DFT results

double perovskite Ba<sub>2</sub>MnMoO<sub>6</sub>
functional: r2SCAN+U
remark: without scattering by spins
lattice thermal conductivity along the a axis at 300 K from the Boltzmann transport equation with r2SCAN+U: 3.61 W/m·K
b-axis κ<sub>L</sub> at 300 K from the phonon BTE with r2SCAN+U: 3.61 W/m·K
c-axis lattice thermal conductivity at 300 K from the Boltzmann transport equation with r2SCAN+U: 3.61 W/m·K
lattice thermal conductivity along the most conductive direction at 300 K (BTE, r2SCAN+U): 3.61 W/m·K
r2SCAN+U BTE mean phonon thermal conductivity at 300 K neglecting phonon-isotope scattering: 3.63 W/m·K

NiSO<sub>4</sub> (Cmcm)
functional: r2SCAN+U+rVV10
remark: without scattering by spins
lattice thermal conductivity along the a axis at 300 K from the Boltzmann transport equation with r2SCAN+U: 15.45 W/m·K
b-axis κ<sub>L</sub> at 300 K from the phonon BTE with r2SCAN+U: 10.81 W/m·K
c-axis lattice thermal conductivity at 300 K from the Boltzmann transport equation with r2SCAN+U: 11.01 W/m·K
r2SCAN+U BTE mean phonon thermal conductivity at 300 K neglecting phonon-isotope scattering: 12.64 W/m·K
lattice thermal conductivity along the most conductive direction at 300 K (BTE, r2SCAN+U): 15.45 W/m·K

AlVTe<sub>2</sub>O<sub>8</sub> (P2<sub>1</sub>/c)
functional: r2SCAN+U+rVV10
lattice thermal conductivity along the a axis at 300 K from the Boltzmann transport equation with r2SCAN+U: 2.75 W/m·K
b-axis κ<sub>L</sub> at 300 K from the phonon BTE with r2SCAN+U: 3.83 W/m·K
c-axis lattice thermal conductivity at 300 K from the Boltzmann transport equation with r2SCAN+U: 3.58 W/m·K
Γ<sub>4ph</sub>/Γ<sub>total</sub> of heat-carrying phonons at 300 K (r2SCAN+U, BTE): 7.0 %
r2SCAN+U BTE phonon MFP at 50% thermal conductivity accumulation at 300 K: 35.6 nm
r2SCAN+U BTE mean phonon thermal conductivity at 300 K neglecting phonon-isotope scattering: 3.25 W/m·K

Sr<sub>12</sub>Mn<sub>6</sub>O<sub>23</sub> (P-1)
functional: r2SCAN+U
remark: without scattering by spins
lattice thermal conductivity along the a axis at 300 K from the Boltzmann transport equation with r2SCAN+U: 6.39 W/m·K
b-axis κ<sub>L</sub> at 300 K from the phonon BTE with r2SCAN+U: 5.78 W/m·K
c-axis lattice thermal conductivity at 300 K from the Boltzmann transport equation with r2SCAN+U: 5.65 W/m·K
lattice thermal conductivity along the most conductive direction at 300 K (BTE, r2SCAN+U): 6.60 W/m·K
r2SCAN+U BTE mean phonon thermal conductivity at 300 K neglecting phonon-isotope scattering: 5.85 W/m·K

Ni<sub>4</sub>Nb<sub>2</sub>O<sub>9</sub> (P-3c1)
functional: r2SCAN+U
remark: without scattering by spins
lattice thermal conductivity along the a axis at 300 K from the Boltzmann transport equation with r2SCAN+U: 7.15 W/m·K
b-axis κ<sub>L</sub> at 300 K from the phonon BTE with r2SCAN+U: 7.15 W/m·K
c-axis lattice thermal conductivity at 300 K from the Boltzmann transport equation with r2SCAN+U: 6.56 W/m·K
lattice thermal conductivity along the most conductive direction at 300 K (BTE, r2SCAN+U): 7.15 W/m·K
r2SCAN+U BTE mean phonon thermal conductivity at 300 K neglecting phonon-isotope scattering: 7.05 W/m·K

Mg2Mo3O8 (P63mc)
functional: r2SCAN+U
lattice thermal conductivity along the a axis at 300 K from the Boltzmann transport equation with r2SCAN+U: 22.63 W/m·K
b-axis κ<sub>L</sub> at 300 K from the phonon BTE with r2SCAN+U: 22.63 W/m·K
c-axis lattice thermal conductivity at 300 K from the Boltzmann transport equation with r2SCAN+U: 12.07 W/m·K
lattice thermal conductivity along the most conductive direction at 300 K (BTE, r2SCAN+U): 22.63 W/m·K
r2SCAN+U BTE phonon MFP at 50% thermal conductivity accumulation at 300 K: 78.2 nm
r2SCAN+U BTE mean phonon thermal conductivity at 300 K neglecting phonon-isotope scattering: 20.16 W/m·K

Ba2CuScO4 (P4/mmm)
functional: r2SCAN+U+rVV10
lattice thermal conductivity along the a axis at 300 K from the Boltzmann transport equation with r2SCAN+U: 4.78 W/m·K
b-axis κ<sub>L</sub> at 300 K from the phonon BTE with r2SCAN+U: 4.78 W/m·K
c-axis lattice thermal conductivity at 300 K from the Boltzmann transport equation with r2SCAN+U: 3.68 W/m·K
Γ<sub>4ph</sub>/Γ<sub>total</sub> of heat-carrying phonons at 300 K (r2SCAN+U, BTE): 10.9 %
r2SCAN+U BTE phonon MFP at 50% thermal conductivity accumulation at 300 K: 12.1 nm
r2SCAN+U BTE mean phonon thermal conductivity at 300 K neglecting phonon-isotope scattering: 4.43 W/m·K

RaCuCdF<sub>7</sub> (P2<sub>1</sub>/c)
functional: r2SCAN+U
remark: without scattering by spins
lattice thermal conductivity along the a axis at 300 K from the Boltzmann transport equation with r2SCAN+U: 0.83 W/m·K
b-axis κ<sub>L</sub> at 300 K from the phonon BTE with r2SCAN+U: 0.83 W/m·K
c-axis lattice thermal conductivity at 300 K from the Boltzmann transport equation with r2SCAN+U: 0.80 W/m·K
lattice thermal conductivity along the most conductive direction at 300 K (BTE, r2SCAN+U): 0.83 W/m·K
r2SCAN+U BTE mean phonon thermal conductivity at 300 K neglecting phonon-isotope scattering: 0.82 W/m·K

La<sub>2</sub>FeAlO<sub>6</sub> (R-3)
functional: r2SCAN+U
remark: without scattering by spins
lattice thermal conductivity along the a axis at 300 K from the Boltzmann transport equation with r2SCAN+U: 3.38 W/m·K
b-axis κ<sub>L</sub> at 300 K from the phonon BTE with r2SCAN+U: 3.38 W/m·K
c-axis lattice thermal conductivity at 300 K from the Boltzmann transport equation with r2SCAN+U: 4.03 W/m·K
lattice thermal conductivity along the most conductive direction at 300 K (BTE, r2SCAN+U): 4.03 W/m·K
r2SCAN+U BTE mean phonon thermal conductivity at 300 K neglecting phonon-isotope scattering: 3.60 W/m·K

rutile-type CrO<sub>2</sub>
functional: r2SCAN+U
remark: without scattering by electrons or spins
lattice thermal conductivity along the a axis at 300 K from the Boltzmann transport equation with r2SCAN+U: 30.85 W/m·K
b-axis κ<sub>L</sub> at 300 K from the phonon BTE with r2SCAN+U: 30.85 W/m·K
c-axis lattice thermal conductivity at 300 K from the Boltzmann transport equation with r2SCAN+U: 53.13 W/m·K
lattice thermal conductivity along the most conductive direction at 300 K (BTE, r2SCAN+U): 53.13 W/m·K
r2SCAN+U BTE mean phonon thermal conductivity at 300 K neglecting phonon-isotope scattering: 38.64 W/m·K

MgAl2O4 spinel (Fd-3m)
functional: r2SCAN+U
lattice thermal conductivity along the a axis at 300 K from the Boltzmann transport equation with r2SCAN+U: 35.91 W/m·K
b-axis κ<sub>L</sub> at 300 K from the phonon BTE with r2SCAN+U: 35.91 W/m·K
c-axis lattice thermal conductivity at 300 K from the Boltzmann transport equation with r2SCAN+U: 35.91 W/m·K
lattice thermal conductivity along the most conductive direction at 300 K (BTE, r2SCAN+U): 35.91 W/m·K
r2SCAN+U BTE phonon MFP at 50% thermal conductivity accumulation at 300 K: 88.1 nm
r2SCAN+U BTE mean phonon thermal conductivity at 300 K neglecting phonon-isotope scattering: 36.35 W/m·K
experiment: thermal conductivity = 15.1 W/(m K) (spinel, ceramic), thermal conductivity = 14.6 W/(m K) (spinel, 300 K)

inverse spinel NiFe<sub>2</sub>O<sub>4</sub> (Imma)
functional: r2SCAN+U
remark: without scattering by spins
lattice thermal conductivity along the a axis at 300 K from the Boltzmann transport equation with r2SCAN+U: 29.95 W/m·K
b-axis κ<sub>L</sub> at 300 K from the phonon BTE with r2SCAN+U: 29.54 W/m·K
c-axis lattice thermal conductivity at 300 K from the Boltzmann transport equation with r2SCAN+U: 27.79 W/m·K
lattice thermal conductivity along the most conductive direction at 300 K (BTE, r2SCAN+U): 29.95 W/m·K
r2SCAN+U BTE mean phonon thermal conductivity at 300 K neglecting phonon-isotope scattering: 29.38 W/m·K
experiment: NiFe2O4 (Fd-3m): thermal conductivity = 12.3 W/(m K) (polycrystal, 93.3% dense, 300 K, laser flash diffusivity); NiFe2O4 (inverse spinel, Fd-3m): thermal conductivity = 3.8 W/(m K) (298 K, approximate value)

Mg4VO5 (I4/m)
functional: r2SCAN+U
remark: without scattering by spins
lattice thermal conductivity along the a axis at 300 K from the Boltzmann transport equation with r2SCAN+U: 33.12 W/m·K
b-axis κ<sub>L</sub> at 300 K from the phonon BTE with r2SCAN+U: 33.12 W/m·K
c-axis lattice thermal conductivity at 300 K from the Boltzmann transport equation with r2SCAN+U: 34.32 W/m·K
lattice thermal conductivity along the most conductive direction at 300 K (BTE, r2SCAN+U): 34.32 W/m·K
r2SCAN+U BTE mean phonon thermal conductivity at 300 K neglecting phonon-isotope scattering: 35.25 W/m·K

Co(VO)2(PO4)2 (P21/c)
functional: r2SCAN+U
remark: without scattering by spins
lattice thermal conductivity along the a axis at 300 K from the Boltzmann transport equation with r2SCAN+U: 6.86 W/m·K
b-axis κ<sub>L</sub> at 300 K from the phonon BTE with r2SCAN+U: 5.05 W/m·K
c-axis lattice thermal conductivity at 300 K from the Boltzmann transport equation with r2SCAN+U: 4.19 W/m·K
lattice thermal conductivity along the most conductive direction at 300 K (BTE, r2SCAN+U): 6.87 W/m·K
r2SCAN+U BTE mean phonon thermal conductivity at 300 K neglecting phonon-isotope scattering: 5.37 W/m·K

MnSc<sub>2</sub>O<sub>4</sub> (Fd-3m)
functional: r2SCAN+U
remark: without scattering by spins
lattice thermal conductivity along the a axis at 300 K from the Boltzmann transport equation with r2SCAN+U: 18.00 W/m·K
b-axis κ<sub>L</sub> at 300 K from the phonon BTE with r2SCAN+U: 18.00 W/m·K
c-axis lattice thermal conductivity at 300 K from the Boltzmann transport equation with r2SCAN+U: 18.00 W/m·K
lattice thermal conductivity along the most conductive direction at 300 K (BTE, r2SCAN+U): 18.00 W/m·K
r2SCAN+U BTE mean phonon thermal conductivity at 300 K neglecting phonon-isotope scattering: 18.01 W/m·K

Sr<sub>2</sub>Co(SeO<sub>3</sub>)<sub>3</sub> (P-1)
functional: r2SCAN+U
remark: without scattering by spins
lattice thermal conductivity along the a axis at 300 K from the Boltzmann transport equation with r2SCAN+U: 1.24 W/m·K
b-axis κ<sub>L</sub> at 300 K from the phonon BTE with r2SCAN+U: 1.21 W/m·K
c-axis lattice thermal conductivity at 300 K from the Boltzmann transport equation with r2SCAN+U: 1.50 W/m·K
lattice thermal conductivity along the most conductive direction at 300 K (BTE, r2SCAN+U): 1.50 W/m·K
r2SCAN+U BTE mean phonon thermal conductivity at 300 K neglecting phonon-isotope scattering: 1.31 W/m·K

Zn<sub>2</sub>CoTeO<sub>6</sub> (C2/c)
functional: r2SCAN+U
remark: without scattering by spins
lattice thermal conductivity along the a axis at 300 K from the Boltzmann transport equation with r2SCAN+U: 8.31 W/m·K
b-axis κ<sub>L</sub> at 300 K from the phonon BTE with r2SCAN+U: 11.66 W/m·K
c-axis lattice thermal conductivity at 300 K from the Boltzmann transport equation with r2SCAN+U: 13.25 W/m·K
lattice thermal conductivity along the most conductive direction at 300 K (BTE, r2SCAN+U): 13.25 W/m·K
r2SCAN+U BTE mean phonon thermal conductivity at 300 K neglecting phonon-isotope scattering: 11.15 W/m·K

KGdCuO<sub>3</sub> (C2/m)
functional: r2SCAN+U
remark: without scattering by spins
lattice thermal conductivity along the a axis at 300 K from the Boltzmann transport equation with r2SCAN+U: 6.50 W/m·K
b-axis κ<sub>L</sub> at 300 K from the phonon BTE with r2SCAN+U: 8.33 W/m·K
c-axis lattice thermal conductivity at 300 K from the Boltzmann transport equation with r2SCAN+U: 2.25 W/m·K
lattice thermal conductivity along the most conductive direction at 300 K (BTE, r2SCAN+U): 8.33 W/m·K
r2SCAN+U BTE mean phonon thermal conductivity at 300 K neglecting phonon-isotope scattering: 5.68 W/m·K

Pr2CuFeO6 (P21/c)
functional: r2SCAN+U
remark: without scattering by spins
lattice thermal conductivity along the a axis at 300 K from the Boltzmann transport equation with r2SCAN+U: 5.81 W/m·K
b-axis κ<sub>L</sub> at 300 K from the phonon BTE with r2SCAN+U: 4.40 W/m·K
c-axis lattice thermal conductivity at 300 K from the Boltzmann transport equation with r2SCAN+U: 5.53 W/m·K
lattice thermal conductivity along the most conductive direction at 300 K (BTE, r2SCAN+U): 5.82 W/m·K
r2SCAN+U BTE mean phonon thermal conductivity at 300 K neglecting phonon-isotope scattering: 5.18 W/m·K

ScCrAsO<sub>6</sub> (Cc)
functional: r2SCAN+U
remark: without scattering by spins
lattice thermal conductivity along the a axis at 300 K from the Boltzmann transport equation with r2SCAN+U: 12.36 W/m·K
b-axis κ<sub>L</sub> at 300 K from the phonon BTE with r2SCAN+U: 11.89 W/m·K
c-axis lattice thermal conductivity at 300 K from the Boltzmann transport equation with r2SCAN+U: 7.98 W/m·K
lattice thermal conductivity along the most conductive direction at 300 K (BTE, r2SCAN+U): 12.38 W/m·K
r2SCAN+U BTE mean phonon thermal conductivity at 300 K neglecting phonon-isotope scattering: 10.76 W/m·K

wolframite-type NiMoO<sub>4</sub>
functional: r2SCAN+U
remark: without scattering by spins
lattice thermal conductivity along the a axis at 300 K from the Boltzmann transport equation with r2SCAN+U: 7.49 W/m·K
b-axis κ<sub>L</sub> at 300 K from the phonon BTE with r2SCAN+U: 6.18 W/m·K
c-axis lattice thermal conductivity at 300 K from the Boltzmann transport equation with r2SCAN+U: 11.78 W/m·K
lattice thermal conductivity along the most conductive direction at 300 K (BTE, r2SCAN+U): 11.78 W/m·K
r2SCAN+U BTE mean phonon thermal conductivity at 300 K neglecting phonon-isotope scattering: 8.63 W/m·K

Li<sub>2</sub>BaMnV<sub>2</sub>O<sub>8</sub> (P-3)
functional: r2SCAN+U
remark: without scattering by spins
lattice thermal conductivity along the a axis at 300 K from the Boltzmann transport equation with r2SCAN+U: 3.24 W/m·K
b-axis κ<sub>L</sub> at 300 K from the phonon BTE with r2SCAN+U: 3.24 W/m·K
c-axis lattice thermal conductivity at 300 K from the Boltzmann transport equation with r2SCAN+U: 2.81 W/m·K
lattice thermal conductivity along the most conductive direction at 300 K (BTE, r2SCAN+U): 3.24 W/m·K
r2SCAN+U BTE mean phonon thermal conductivity at 300 K neglecting phonon-isotope scattering: 3.12 W/m·K

perovskite YTiO3 (Pnma)
functional: r2SCAN+U
remark: without scattering by spins
lattice thermal conductivity along the a axis at 300 K from the Boltzmann transport equation with r2SCAN+U: 6.33 W/m·K
b-axis κ<sub>L</sub> at 300 K from the phonon BTE with r2SCAN+U: 5.81 W/m·K
c-axis lattice thermal conductivity at 300 K from the Boltzmann transport equation with r2SCAN+U: 5.96 W/m·K
lattice thermal conductivity along the most conductive direction at 300 K (BTE, r2SCAN+U): 6.33 W/m·K
r2SCAN+U BTE mean phonon thermal conductivity at 300 K neglecting phonon-isotope scattering: 6.06 W/m·K

Sr<sub>2</sub>Cu(SeO<sub>3</sub>)<sub>3</sub> (P-1)
functional: r2SCAN+U
remark: without scattering by spins
lattice thermal conductivity along the a axis at 300 K from the Boltzmann transport equation with r2SCAN+U: 1.40 W/m·K
b-axis κ<sub>L</sub> at 300 K from the phonon BTE with r2SCAN+U: 1.24 W/m·K
c-axis lattice thermal conductivity at 300 K from the Boltzmann transport equation with r2SCAN+U: 1.51 W/m·K
lattice thermal conductivity along the most conductive direction at 300 K (BTE, r2SCAN+U): 1.59 W/m·K
r2SCAN+U BTE mean phonon thermal conductivity at 300 K neglecting phonon-isotope scattering: 1.39 W/m·K

CrHf<sub>2</sub>O<sub>6</sub> (P-1)
functional: r2SCAN+U
remark: without scattering by spins
lattice thermal conductivity along the a axis at 300 K from the Boltzmann transport equation with r2SCAN+U: 14.85 W/m·K
b-axis κ<sub>L</sub> at 300 K from the phonon BTE with r2SCAN+U: 11.27 W/m·K
c-axis lattice thermal conductivity at 300 K from the Boltzmann transport equation with r2SCAN+U: 11.40 W/m·K
lattice thermal conductivity along the most conductive direction at 300 K (BTE, r2SCAN+U): 15.10 W/m·K
r2SCAN+U BTE mean phonon thermal conductivity at 300 K neglecting phonon-isotope scattering: 12.28 W/m·K

KNaMnO<sub>2</sub> (Cccm)
functional: r2SCAN+U
remark: without scattering by spins
lattice thermal conductivity along the a axis at 300 K from the Boltzmann transport equation with r2SCAN+U: 1.43 W/m·K
b-axis κ<sub>L</sub> at 300 K from the phonon BTE with r2SCAN+U: 1.45 W/m·K
c-axis lattice thermal conductivity at 300 K from the Boltzmann transport equation with r2SCAN+U: 2.06 W/m·K
lattice thermal conductivity along the most conductive direction at 300 K (BTE, r2SCAN+U): 2.06 W/m·K
r2SCAN+U BTE mean phonon thermal conductivity at 300 K neglecting phonon-isotope scattering: 1.65 W/m·K

SrZnV(PO<sub>4</sub>)<sub>2</sub> (P-1)
functional: r2SCAN+U
remark: without scattering by spins
lattice thermal conductivity along the a axis at 300 K from the Boltzmann transport equation with r2SCAN+U: 3.71 W/m·K
b-axis κ<sub>L</sub> at 300 K from the phonon BTE with r2SCAN+U: 3.03 W/m·K
c-axis lattice thermal conductivity at 300 K from the Boltzmann transport equation with r2SCAN+U: 2.98 W/m·K
lattice thermal conductivity along the most conductive direction at 300 K (BTE, r2SCAN+U): 3.87 W/m·K
r2SCAN+U BTE mean phonon thermal conductivity at 300 K neglecting phonon-isotope scattering: 3.20 W/m·K

calcite-type VBO<sub>3</sub>
functional: r2SCAN+U+rVV10
remark: without scattering by spins
lattice thermal conductivity along the a axis at 300 K from the Boltzmann transport equation with r2SCAN+U: 34.40 W/m·K
b-axis κ<sub>L</sub> at 300 K from the phonon BTE with r2SCAN+U: 34.40 W/m·K
c-axis lattice thermal conductivity at 300 K from the Boltzmann transport equation with r2SCAN+U: 33.17 W/m·K
r2SCAN+U BTE mean phonon thermal conductivity at 300 K neglecting phonon-isotope scattering: 34.30 W/m·K
lattice thermal conductivity along the most conductive direction at 300 K (BTE, r2SCAN+U): 34.40 W/m·K

La2Ni2O5 (C2/c)
functional: r2SCAN+U
remark: without scattering by spins
lattice thermal conductivity along the a axis at 300 K from the Boltzmann transport equation with r2SCAN+U: 3.33 W/m·K
b-axis κ<sub>L</sub> at 300 K from the phonon BTE with r2SCAN+U: 2.41 W/m·K
c-axis lattice thermal conductivity at 300 K from the Boltzmann transport equation with r2SCAN+U: 2.96 W/m·K
lattice thermal conductivity along the most conductive direction at 300 K (BTE, r2SCAN+U): 3.35 W/m·K
r2SCAN+U BTE mean phonon thermal conductivity at 300 K neglecting phonon-isotope scattering: 2.91 W/m·K

alpha-CoV<sub>2</sub>O<sub>6</sub> (C2/m)
functional: r2SCAN+U
remark: without scattering by spins
lattice thermal conductivity along the a axis at 300 K from the Boltzmann transport equation with r2SCAN+U: 3.99 W/m·K
b-axis κ<sub>L</sub> at 300 K from the phonon BTE with r2SCAN+U: 6.73 W/m·K
c-axis lattice thermal conductivity at 300 K from the Boltzmann transport equation with r2SCAN+U: 3.92 W/m·K
lattice thermal conductivity along the most conductive direction at 300 K (BTE, r2SCAN+U): 6.73 W/m·K
r2SCAN+U BTE mean phonon thermal conductivity at 300 K neglecting phonon-isotope scattering: 4.65 W/m·K

monoclinic Gd<sub>2</sub>MoO<sub>6</sub>
functional: r2SCAN+U
remark: without scattering by spins
lattice thermal conductivity along the a axis at 300 K from the Boltzmann transport equation with r2SCAN+U: 2.49 W/m·K
b-axis κ<sub>L</sub> at 300 K from the phonon BTE with r2SCAN+U: 2.32 W/m·K
c-axis lattice thermal conductivity at 300 K from the Boltzmann transport equation with r2SCAN+U: 3.25 W/m·K
lattice thermal conductivity along the most conductive direction at 300 K (BTE, r2SCAN+U): 3.31 W/m·K
r2SCAN+U BTE mean phonon thermal conductivity at 300 K neglecting phonon-isotope scattering: 2.72 W/m·K

CaCoSi2O6 (C2/c)
functional: r2SCAN+U
remark: without scattering by spins
lattice thermal conductivity along the a axis at 300 K from the Boltzmann transport equation with r2SCAN+U: 6.13 W/m·K
b-axis κ<sub>L</sub> at 300 K from the phonon BTE with r2SCAN+U: 5.32 W/m·K
c-axis lattice thermal conductivity at 300 K from the Boltzmann transport equation with r2SCAN+U: 9.25 W/m·K
lattice thermal conductivity along the most conductive direction at 300 K (BTE, r2SCAN+U): 9.44 W/m·K
r2SCAN+U BTE mean phonon thermal conductivity at 300 K neglecting phonon-isotope scattering: 7.00 W/m·K